Computed values

hybrid DFT (HSE06) predicts that Cs4Ge(P2Se6)2 (Pca21) (remark: it relaxed far from the starting structure) has a calculated least direct gap of 2.50 eV.

Experimentally, RhSe2 (Pa-3) has a volume of 17.84 Å³/atom (diffraction). r2SCAN+D4 predicts that pyrite-type RhSe2 (Pa-3) has a volume of 18.2 Å³ per atom.